{"compound": "Te-I", "system": "(101̄1) face, 19.2 Å film", "method": "PET-OMat-S (machine-learned potential)", "surface energy [J/m2]": 0.15}
{"compound": "LaPt₂Si₂", "space_group": "I4/mmm", "system": "neutral C in an interstitial position, 25-atom cell", "method": "optB86b-vdW", "density of states within about 0.4 eV of the Fermi level [states/eV per atom]": 0.413}
{"compound": "InGaAsSb", "space_group": "P3m1", "system": "(112̄0) face, 8.6 Å film", "method": "MACE-MPA-0 (machine-learned potential)", "surface energy [J/m2]": 0.27}
{"compound": "face-centered cubic Pd", "system": "(1 1 1) face, 4.5 Å film", "method": "LDA (VWN)", "remark": "doubtful: it includes the strain energy of another functional's geometry", "surface energy [J/m2]": 1.91, "lab value": "Pd (fcc, Fm-3m): mean surface energy 2.1 J/m²"}
{"compound": "NbTiCN", "space_group": "I4̄m2", "method": "DFT-PBE", "remark": "doubtful: it includes the strain energy of another functional's geometry", "formation energy [eV/atom]": -1.21}
{"compound": "BaSrCl₄", "space_group": "P4/mmm", "system": "(1 0 1) face, 4.1 Å film", "method": "DFT-PBE", "ionization potential [eV]": 7.00}
{"compound": "VCr₂O₆", "space_group": "P4₂/mnm", "system": "Bi incorporated on the vanadium sublattice, 1 in 4", "method": "DFT-r2SCAN", "remark": "doubtful: it includes the strain energy of another functional's geometry", "substitution energy [eV]": 6.33}
{"compound": "Ta2NbC3", "space_group": "P-3m1", "system": "(10-10) surface, 10.9 Å film", "method": "DFT-PBEsol", "work function [eV]": 4.25}
{"compound": "Hf₂ZrS₃Se₃", "system": "neutral vacancy on the S sublattice (next to 1 Hf and 2 Zr) in a sheet, 27-atom cell", "method": "DFT-PBE", "work function [eV]": 4.89}
{"compound": "ZrS₂", "system": "neutral vacancy on the Zr sublattice in a sheet, 36-atom cell", "method": "DFT-HSE06", "ionization potential [eV]": 6.99}
{"compound": "Zr₂Te₃Se", "system": "two-dimensional (2D) nanosheet", "method": "DFT-PBEsol", "mean distance to the nearest neighbour [Å]": 2.772, "height between the outermost atoms [Å]": 3.671, "lattice constant a [Å]": 3.836, "lattice constant b [Å]": 6.686, "mean distance from Se to its 3 nearest neighbours [Å]": 2.658, "mean distance from Te to its 3 nearest neighbours [Å]": 2.889}
{"compound": "zinc-blende CdS", "space_group": "F4̄3m", "system": "(1 1 0) face, 16.8 Å film", "method": "DFT-PBE", "mean distance to the nearest neighbour [Å]": 2.534, "distance between the film's outermost nuclei [Å]": 15.01, "shortest distance between two atoms [Å]": 2.486}
{"compound": "Cd₅Se₂Te₃", "space_group": "Cm", "system": "Ag incorporated on the Cd sublattice (site 3 of 5), 1 in 15", "method": "WC", "calculated gap between filled and empty levels [eV]": 0.000}
{"compound": "TaNbW₂Se₈", "space_group": "Pmm2", "method": "r²SCAN+D3(BJ)", "formation energy [eV/atom]": -0.77}
{"compound": "rutile-type NiF₂", "system": "under -0.8% of biaxial strain in the (001) plane", "method": "DFT-PBE", "largest spin moment on one atom [μB]": 1.645, "lab value": "unstrained NiF2 (rutile, P42/mnm): ordered moment 2 μB (for Ni)"}
{"compound": "BiSbTe₃", "system": "neutral vacancy on the Sb sublattice in a sheet, 20-atom cell, from the pure elements", "method": "DFT-PBE", "remark": "doubtful: it includes the strain energy of another functional's geometry", "formation energy [eV]": 1.66}
{"compound": "romarchite (SnO)", "method": "DFT (LDA)", "formation energy [eV/atom]": -1.53, "lab value": "formation enthalpy -1.48 eV/atom (single crystal, 298 K)"}
{"compound": "Al₂GaAs₃", "space_group": "I4̄m2", "system": "(1 0 0) face, 10.0 Å film", "method": "DFT-HSE06", "ionization potential [eV]": 5.65}
{"compound": "GeSi₁₅", "space_group": "Amm2", "system": "P incorporated on the Si sublattice (site 4 of 8), 1 in 30", "method": "DFT-r2SCAN", "calculated widest gap near the Fermi level [eV]": 0.594, "calculated gap between filled and empty levels [eV]": 0.000}
{"compound": "Co", "space_group": "Fm3̄m", "method": "revPBE", "density of states within about 0.2 eV of the Fermi level [states/eV per atom]": 1.119, "mean Fermi velocity [10⁵ m/s]": 3.848, "spin polarisation near the Fermi level [%]": -73.43, "largest spin moment on one atom [μB]": 1.690, "lab value": "Co (cubic close-packed (fcc), nanocrystalline, Fm-3m): ordered moment 1.8 μB (film, 21.6 nm, for Co, 300 K, SQUID magnetometry)"}
{"compound": "beta-Ga₂O₃", "system": "(1 1 0) face, 6.0 Å film", "method": "DFT-PBE", "electron affinity [eV]": 4.95, "lab value": "Ga2O3 (C2/m): electron affinity 4 eV"}
{"compound": "Si₃CGe₂", "space_group": "P3m1", "method": "DFT-PBE", "density of states within about 0.4 eV of the Fermi level [states/eV per atom]": 0.124}
{"compound": "HfTiO₄", "space_group": "C2/m", "method": "DFT-PBEsol", "shortest distance between two atoms [Å]": 1.877}
{"compound": "SrCa₃Pb₁₂", "space_group": "Im3̄m", "method": "DFT-r2SCAN", "density [g/cm³]": 9.238, "mean distance to the nearest neighbour [Å]": 3.463, "lattice constant a [Å]": 9.894, "mean distance from Sr to its 12 nearest neighbours [Å]": 3.539, "mean distance from Ca to its 12 nearest neighbours [Å]": 3.485}